DFT results

Q: What does r2SCAN give for monoclinic caesium hydrogen sulphate (remark: without LO-TO splitting)?
A: The maximum zone-center phonon frequency (no LO-TO splitting) is 3014 cm-1.

Q: What does r²SCAN+U give for ZnNiScO4 (C2/c) (remark: without LO-TO splitting)?
A: The maximum zone-center phonon frequency (no LO-TO splitting) is 658 cm-1.

Q: What does r²SCAN+rVV10 give for CsSmCdTe3 (Cmcm) (remark: without LO-TO splitting)?
A: The maximum zone-center phonon frequency (no LO-TO splitting) is 165 cm-1.

Q: What does r²SCAN+U+rVV10 give for CdMn$_3$Br$_8$ (R$\bar{3}$m) (remark: without LO-TO splitting)?
A: The maximum zone-center phonon frequency (no LO-TO splitting) is 214 cm-1.

Task: estimate the r2SCAN result for LaMg$_2$Ni$_9$ (R$\bar{3}$m) (remark: without LO-TO splitting).
Answer: maximum zone-center phonon frequency (no LO-TO splitting) 323 cm-1

Task: estimate the r2SCAN result for Zn2GeSe4 (I-4) (remark: without LO-TO splitting).
Answer: maximum zone-center phonon frequency (no LO-TO splitting) 285 cm-1

Task: estimate the r2SCAN result for BaSrGa$_4$O$_8$ (P$\bar{3}$1m) (remark: has imaginary modes; without LO-TO splitting).
Answer: maximum zone-center phonon frequency (no LO-TO splitting) 854 cm-1

Experiment gives MgS (Fm-3m) a highest zone-centre phonon of 240 cm⁻¹ (infrared spectroscopy).
Task: estimate the r2SCAN result for MgS (magnesium monosulfide) (R3m) (remark: without LO-TO splitting).
Answer: maximum zone-center phonon frequency (no LO-TO splitting) 421 cm-1

Q: What does r2SCAN give for Dy3WO6(BO3) (P63) (remark: without LO-TO splitting)?
A: The maximum zone-center phonon frequency (no LO-TO splitting) is 1346 cm-1.

Task: estimate the r2SCAN result for Ba4Zr3TiO12 (P4/mmm) (remark: has imaginary modes; without LO-TO splitting).
Answer: maximum zone-center phonon frequency (no LO-TO splitting) 720 cm-1

As measured, SiC (3-layer polytype, F-43m) has a highest zone-centre phonon of 795 cm⁻¹ (Raman).
Task: estimate the r2SCAN result for 14H-carborundum (remark: without LO-TO splitting).
Answer: maximum zone-center phonon frequency (no LO-TO splitting) 970 cm-1

Q: What does r²SCAN+U give for SrFe$_2$(SO$_3$)$_4$ (P2/m) (remark: without LO-TO splitting)?
A: The maximum zone-center phonon frequency (no LO-TO splitting) is 1072 cm-1.

Task: estimate the r2SCAN result for EuCuO2 (R-3m) (remark: without LO-TO splitting).
Answer: maximum zone-center phonon frequency (no LO-TO splitting) 639 cm-1

Q: What does r2SCAN give for Ba$_7$Ag(BO$_3$)$_6$ (P$\bar{1}$) (remark: without LO-TO splitting)?
A: The maximum zone-center phonon frequency (no LO-TO splitting) is 1325 cm-1.

Q: What does r²SCAN+rVV10 give for C4H3KN2O4 (C2/c) (remark: without LO-TO splitting)?
A: The maximum zone-center phonon frequency (no LO-TO splitting) is 3158 cm-1.

Q: What does r²SCAN+rVV10 give for EuMg2Sb2 (P-3m1) (remark: without LO-TO splitting)?
A: The maximum zone-center phonon frequency (no LO-TO splitting) is 241 cm-1.

Q: What does r²SCAN+U+rVV10 give for SrIn$_2$TiF$_8$ (P2/m) (remark: has imaginary modes; without LO-TO splitting)?
A: The maximum zone-center phonon frequency (no LO-TO splitting) is 599 cm-1.

Task: estimate the r2SCAN result for BaLa$_2$PdO$_5$ (P4/mbm) (remark: without LO-TO splitting).
Answer: maximum zone-center phonon frequency (no LO-TO splitting) 662 cm-1

Task: estimate the r2SCAN result for Cs3Mo2O6F3 (P63/mmc) (remark: without LO-TO splitting).
Answer: maximum zone-center phonon frequency (no LO-TO splitting) 952 cm-1

Q: What does r2SCAN give for Y2MgSnO6 (R3) (remark: without LO-TO splitting)?
A: The maximum zone-center phonon frequency (no LO-TO splitting) is 639 cm-1.

Task: estimate the r²SCAN+rVV10 result for Tl$_3$NbS$_4$ (I$\bar{4}$3m) (remark: without LO-TO splitting).
Answer: maximum zone-center phonon frequency (no LO-TO splitting) 420 cm-1

As measured, Nb2O5 (H, P2/m) has a highest zone-centre phonon of 995 cm⁻¹ (298 K).
Q: What does r2SCAN give for M-diniobium pentoxide (I4/mmm) (remark: has imaginary modes; without LO-TO splitting)?
A: The maximum zone-center phonon frequency (no LO-TO splitting) is 1017 cm-1.

Q: What does r²SCAN+U give for FeV(PO$_4$)$_2$F$_2$ (P$\bar{1}$) (remark: without LO-TO splitting)?
A: The maximum zone-center phonon frequency (no LO-TO splitting) is 1121 cm-1.

Q: What does r²SCAN+U give for La$_2$NiMnO$_6$ (lanthanum nickel manganese oxide) (C2/m) (remark: has imaginary modes; without LO-TO splitting)?
A: The maximum zone-center phonon frequency (no LO-TO splitting) is 666 cm-1.